Calculated properties

Within HSE06@PBE, a sheet of Sb2SSeTe (Pm) (1 layer) is found to have a computed minimum direct band gap of 1.383 eV.

Within optB88-vdW, the (110) 3C-SiC surface (F-43m) (d_slab = 6.2 Å, hydrogen termination) is found to have an ionization potential of 5.4 eV.

the (110) CoFe2Mn2 surface (C2/m) (11.1 Å thick film) was studied in optB86b-vdW (remark: doubtful: it includes the strain energy of another functional's geometry), where its surface energy equals 3.1 J/m2.

A neutral W vacancy (next to 6 Te) in WSTe (P-6m2) (36 atoms per supercell, pure elements as reference) was studied in rVV10, where its defect formation energy equals 1.9 eV.

Within PET-OMAD-S (machine-learned potential), SnGe4SeTe4 (R3m) is found to have an enthalpy of formation of -0.2 eV/atom.

the (001) GeO2 surface (I41/amd) (9.1 Å thick film) was studied in RPBE, where its electron work function equals 6.5 eV. As measured, GeO2 (rutile, P42/mnm) has a work function of 5.5 eV.

Within PBE, a film with its surfaces parallel to the (001) planes of Ta3N5 (approx. thickness 10 Å, Nb instead of the outermost Ta) is found to have an EA of 3.4 eV.

A neutral Sn vacancy in KSnP (P63mc) (24-atom cell) was studied in LDA (remark: doubtful: the moment doesn't fit the electron count, so bands are partly filled on this k-mesh), where its total magnetization of the cell equals 0.696 Bohr magnetons and its maximum atom-resolved spin moment equals 0.093 Bohr magnetons.

Within GFN1-xTB (tight binding), Si2GeC (P63mc) is found to have an atomic volume of 17 Å^3/atom.

the (11-20) MgSiN2 surface (P3m1) (9.3 Å thick film) was studied in LAK (remark: doubtful: it includes the strain energy of another functional's geometry), where its surface energy equals 0.9 J/m2.

The (11-20) surface of MgZn2S2Se (P3m1) (7.9 Å film) was studied in PET-OMAD-S (machine-learned potential), where its surface energy equals 0.4 J/m2.

Within PBEsol, Zr5HfSi2O16 (I-4m2) is found to have an enthalpy of formation of -3.4 eV/atom.

Within HSE06@PBE, orthorhombic SiS2 (Ibam) is found to have a computed maximum gap around the Fermi energy of 3.708 eV and a computed E_gap (HOMO-LUMO) of 3.708 eV.

L12 Fe3Ni (Pm-3m) was studied in PBE, where its net magnetic moment μ equals 2.1 μ_B/atom.

Within PET-OMAD-S (machine-learned potential), the (010) ordered PtS0.5Te0.5 surface (P21/m) (7.5 Å thick film) is found to have a surface energy of 1.0 J/m2.

The (001) surface of TiPt8 (I4/mmm) (7.9 Å film) was studied in r2SCAN, where its electron work function equals 5.3 eV.

O on the N site in Hf2CN (R-3m) (substituted fraction x = 1/7) was studied in r2SCAN, where its cell length a equals 3.232 Å, its cell parameter along the c axis equals 15.91 Å, its doped-site bond distance d_avg, averaged over the 6 nearest neighbours equals 2.358 Å and its relative change in volume per atom equals 0.123 %.

The (11-20) surface of Al3SbAs2 (P3m1) (6.3 Å film) was studied in PET-MAD-S 1.6 (machine-learned potential), where its surface energy equals 0.7 J/m2.

the (001) MoWC surface (P21212) (18.1 Å thick film) was studied in PBE, where its electron work function equals 4.3 eV.

Within PBE+D3(BJ), the (001) rock salt LiCl surface (Fm-3m) (7.6 Å thick film) is found to have a surface energy of 0.4 J/m2.

cubic SnSrO3 (Pm-3m) was studied in r2SCAN, where its bulk elastic modulus equals 167 GPa.

A nanosheet of alpha-GeSe (Pnma) (2 layers thick) was studied in LDA, where its ionization potential equals 4.7 eV. In experiments on GeSe (orthorhombic (GeS-type, Pnma)), the ionisation energy is 5.47 eV (photoemission).

the (11-20) NbSiC2 surface (R3m) (4.8 Å thick film) was studied in PBE (remark: doubtful: it includes the strain energy of another functional's geometry), where its surface energy equals 1.8 J/m2.

Within PBEsol, the (11-20) ordered W0.5Mo0.5N surface (P3m1) (7.3 Å thick film) is found to have an electron work function of 4.2 eV.

Within PBEsol, the (11-20) HgCdSSe surface (R3m) (4.2 Å thick film) is found to have a computed band gap of 1.6 eV.

the (110) AlCuCoTi surface (P4mm) (9.9 Å thick film) was studied in PBEsol, where its electron work function equals 4.3 eV.

Al4GaAs3Sb2 (Cm) was studied in PBE0@PBE, where its computed maximum gap around the Fermi energy equals 2.148 eV and its computed E_gap (HOMO-LUMO) equals 2.148 eV.

Within WC, Al on the Si site (6-fold site) in ordered Ge1.5Si1.5N4 (Imm2) (substituted fraction x = 1/6) (remark: doubtful: the moment doesn't fit the electron count, so bands are partly filled on this k-mesh) is found to have a total magnetization of the cell of 0.830 Bohr magnetons and a maximum atom-resolved spin moment of 0.034 Bohr magnetons.

Within HSE06, a neutral Ge vacancy in GeSnSSe (R3m) (28-site supercell) is found to have a computed E_gap (HOMO-LUMO) of 0.000 eV.

Fe on the Ge site (site 2 of 2) in SnGe2N4 (Cc) (12.5% Fe doping) was studied in mBJ, where its total magnetization of the cell equals 4 Bohr magnetons and its maximum atom-resolved spin moment equals 3.827 Bohr magnetons.

Ta2Sc5LuO14 (C2) was studied in PBE (remark: doubtful: it includes the strain energy of another functional's geometry), where its enthalpy of formation equals -3.3 eV/atom.

Cl substituting for Se in GeSb2SeTe3 (R3m) (under -1.5% of biaxial strain in the (0001) plane (on the ordered crystal's own axes), 1 in 4) was studied in rVV10, where its cell length a equals 4.225 Å, its cell parameter along the c axis equals 42.37 Å, its doped-site bond distance d_avg, averaged over the 3 nearest neighbours equals 2.966 Å and its relative change in volume per atom equals 0.970 %.